With PBEsol, we obtain for In5Ga2As2Sb5 (R3m) (at 3 GPa) a density of states within about 0.4 eV of the Fermi level of 0.058 states/eV per atom.

With r2SCAN, we obtain for MnPd5As (P4/mmm, no. 123) (-3% biaxial strain in the (001) plane) (remark: not the ground state) a density of states within about 0.4 eV of the Fermi level of 0.361 states/eV per atom and a largest spin moment on one atom of 4.203 μB.

Calculations on Mn2Pt10AsP (I4/mmm) (no spin) with HISS yield a density of states within about 0.4 eV of the Fermi level of 0.265 states/eV per atom and an energy relative to the ferromagnetic start of 4721 meV per Mn atom.

With rev-vdW-DF2, we obtain for Ta5S8 (C2/m, no. 12) a density of states within about 0.4 eV of the Fermi level of 0.357 states/eV per atom.

Calculations on ZrTiN2 (P2/m, no. 10) with HSE06 yield a density of states within about 0.4 eV of the Fermi level of 0.359 states/eV per atom.

With PBEsol, we obtain for CuMoSe4 (P-1, no. 2) (P-1 order with 0% unlike pairs) a density of states within about 0.4 eV of the Fermi level of 0.534 states/eV per atom.

Calculations on YCo2Ge2 (I4/mmm, no. 139) with PBEsol yield a density of states within about 0.4 eV of the Fermi level of 0.700 states/eV per atom.

Calculations on Au2FeGeSe4 (Pmn21, no. 31) with PBEsol (remark: not the ground state) yield a density of states within about 0.4 eV of the Fermi level of 0.495 states/eV per atom, a spin polarisation near the Fermi level of -44.38 % and a largest spin moment on one atom of 2.923 μB.

With PBEsol, we obtain for Ti5Ir6Al (Immm, no. 71) a density of states within about 0.4 eV of the Fermi level of 0.639 states/eV per atom, a shear modulus (Hill average) of 105.8 GPa, a Young's modulus (Hill average) of 278.2 GPa, a Poisson's ratio (Hill average) of 0.314, a longitudinal speed of sound in a polycrystal of 5.348 km/s and a transverse speed of sound in a polycrystal of 2.785 km/s.

With PBEsol, we obtain for Cu3AsS4 (Pc, no. 7) (remark: doubtful: it relaxed to a cell whose proportions differ from the given one's by over 8%) a density of states within about 0.4 eV of the Fermi level of 0.573 states/eV per atom and an energy relative to the I-42m order of 48.89 meV/atom.

With r2SCAN+rVV10, we obtain for NbSnPt2S8 (C2/m, no. 12) a density of states within about 0.4 eV of the Fermi level of 0.196 states/eV per atom.

With MS1, we obtain for NbHfPt2Te8 (C2/m, no. 12) a density of states within about 0.4 eV of the Fermi level of 0.431 states/eV per atom.

With LDA, we obtain for VZrPt2S8 (P3m1, no. 156) a density of states within about 0.4 eV of the Fermi level of 0.307 states/eV per atom, a spin polarisation near the Fermi level of 57.36 % and a largest spin moment on one atom of 1.234 μB.

Calculations on BaSrCo4P8 (P4/mmm, no. 123) (at 12 GPa) with LDA yield a density of states within about 0.4 eV of the Fermi level of 0.535 states/eV per atom.

With HSE06, we obtain for InYO2 (Pmmm) a density of states within about 0.4 eV of the Fermi level of 0.057 states/eV per atom.

Calculations on Hf2WNi4Ge4 (Immm, no. 71) with AM05 yield a density of states within about 0.4 eV of the Fermi level of 0.604 states/eV per atom.

Calculations on WMo2TaO8 (P2/m) (+3.38% shear strain between [100] and [001]) with OFR2 yield a density of states within about 0.4 eV of the Fermi level of 0.431 states/eV per atom.

With r2SCAN+rVV10, we obtain for Ti12Cu3Ni (I4/mmm, no. 139) a density of states within about 0.4 eV of the Fermi level of 1.010 states/eV per atom.

With r2SCAN, we obtain for Pd2Pt2Ni7 (C2/m, no. 12) (on the lattice of Co2Pt2Ni7) a density of states within about 0.4 eV of the Fermi level of 1.075 states/eV per atom, a spin polarisation near the Fermi level of -69.53 % and a largest spin moment on one atom of 0.817 μB.

Calculations on NiPdAuZn3 (I4/mmm) (-1.5% biaxial strain in the (110) plane) with HSE06 yield a density of states within about 0.4 eV of the Fermi level of 0.238 states/eV per atom, an energy relative to the unstrained cell of 3.104 meV/atom and a mean in-plane stress, positive in tension of -2.375 GPa.

Calculations on Ti2Co4CuRh (P4/mmm) (at 10 GPa) with r2SCAN (remark: doubtful) yield a density of states within about 0.4 eV of the Fermi level of 0.495 states/eV per atom, a spin polarisation near the Fermi level of -75.09 % and a largest spin moment on one atom of 1.757 μB.

Calculations on Ag13In3 (Amm2, no. 38) (-1% uniaxial strain along [100]) with PBEsol yield a density of states within about 0.4 eV of the Fermi level of 0.298 states/eV per atom, an energy relative to the unstrained cell of 0.328 meV/atom and a uniaxial stress, positive in tension of -0.581 GPa.

With GFN1-xTB (tight binding), we obtain for Ge5Si8C (R3m) (-3% biaxial strain in the (0001) plane) a density of states within about 0.4 eV of the Fermi level of 0.126 states/eV per atom, an energy relative to the unstrained cell of 23.64 meV/atom and a mean in-plane stress, positive in tension of -5.907 GPa.

With PBEsol, we obtain for HfTaW2O8 (C2/m, no. 12) (on the lattice of HfTaTi2O8) (remark: doubtful: the cells may be in different spin or electronic states, so their differences needn't come from the stated change) a density of states within about 0.4 eV of the Fermi level of 0.650 states/eV per atom.

With PBEsol, we obtain for WMo2CrC4 (Pmm2, no. 25) (Pmm2 order with 67% unlike pairs) a density of states within about 0.4 eV of the Fermi level of 0.254 states/eV per atom and an energy relative to the Pmm2 order with 44% unlike pairs of 6.163 meV/atom.

With MS0, we obtain for Co2N (Pnnm, no. 58) (remark: doubtful: it relaxed to a cell whose proportions differ from the given one's by over 8%) a density of states within about 0.4 eV of the Fermi level of 0.718 states/eV per atom.

Calculations on Sb3Ga3N5As (P3m1, no. 156) (+1% biaxial strain in the (0001) plane) with HSE06+D3(BJ) yield a density of states within about 0.4 eV of the Fermi level of 0.153 states/eV per atom.

Calculations on Sr2Mn3Sb2O2 (I4/mmm, no. 139) (spins alternating (100) planes) with r2SCAN yield a density of states within about 0.4 eV of the Fermi level of 0.262 states/eV per atom, a largest spin moment on one atom of 4.348 μB and an energy relative to the ferromagnetic start of -245.9 meV per Mn atom. As measured, Sr2Mn3Sb2O2 (I4/mmm) has an ordered moment of 4.2 μB (for Mn, neutron powder diffraction).

With LDA, we obtain for CoPd2IrGe8 (C2, no. 5) (at 9 GPa) a density of states within about 0.4 eV of the Fermi level of 0.279 states/eV per atom.

With PBEsol, we obtain for Ti7W6 (R-3m, no. 166) a density of states within about 0.4 eV of the Fermi level of 1.117 states/eV per atom.

Calculations on Si9C7 (P3m1, no. 156) (at 4 GPa) with r2SCAN+rVV10 yield a density of states within about 0.4 eV of the Fermi level of 0.187 states/eV per atom.

With r2SCAN, we obtain for Hg2Sn4Se5Te (P3m1, no. 156) a density of states within about 0.4 eV of the Fermi level of 0.334 states/eV per atom.